DFT results

| Compound | Space group | System | Functional | Result | experiment |
|---|---|---|---|---|---|
| monoclinic HfS3 | P21/m | +3% uniaxial strain along [010] | HSE06+D3 | theoretical smallest direct gap 2.118 eV; energy relative to the unstrained cell 8.319 meV/atom; uniaxial stress, positive in tension 4.334 GPa | HfS3 (monoclinic ZrSe3-type, P21/m): smallest direct gap 2.3 eV (nanostructure, UV-vis-NIR absorption) |
| cubic Cl6LiRb2Tl | Fm-3m | on the lattice of Cs2LiTlCl6 | TASK | theoretical smallest direct gap 2.630 eV | - |